NaLaIn2Cl6 (R3); optB88-vdW; E_f: -2.08 eV per atom
ZnSnBr6 (R-3, #148); DFT (r2SCAN); E_f: -0.88 eV per atom
SrPbSn2O6 (Imm2, #44); MACE-MPA-0 (machine-learned potential); E_f: -1.97 eV per atom
Mg3Rh2PdIn3 (P-62m, #189); hybrid DFT (HSE06); E_f: -0.55 eV per atom
Hf3C2N (P-3m1, #164); SevenNet-0 (machine-learned potential); E_f: -1.31 eV per atom
LaNiCuSi (P-6m2, #187); SCAN+rVV10 (remark: doubtful: it includes the strain energy of another functional's geometry); E_f: -0.54 eV per atom
TiFeCuIn (F-43m, #216); PET-OMat-S (machine-learned potential) (remark: not the ground state); E_f: -0.04 eV per atom
SC16 gallium(III) arsenide; hybrid DFT (HSE06) (remark: doubtful: it includes the strain energy of another functional's geometry); E_f: -0.30 eV per atom [experimental value: GaAs (F-43m): formation enthalpy -87.7 kJ/mol, or -0.4545 eV/atom (298 K, tin solution calorimetry)]
Hf2WN (Immm, #71); DFT-PBEsol; E_f: -0.66 eV per atom
WPt3 (Pm-3m, #221); RPA@PBEsol (remark: doubtful: it includes the strain energy of another functional's geometry); E_f: -0.05 eV per atom
SrMgZn2F8 (Cmmm); DFT (r2SCAN); E_f: -3.24 eV per atom
V2Os (P-3m1, #164); DFT (LDA); E_f: -0.36 eV per atom
In2GaNSb2 (P3m1, #156); DFT (r2SCAN); E_f: 0.10 eV per atom
MgCd3Hg2S6 (P3m1, #156); DFT (r2SCAN); E_f: -0.76 eV per atom
dipotassium tellurate (I4/mmm, #139); RPA@r²SCAN; E_f: -1.58 eV per atom
Pt4Cu (I4/m, #87); MS-PBEl; E_f: -0.08 eV per atom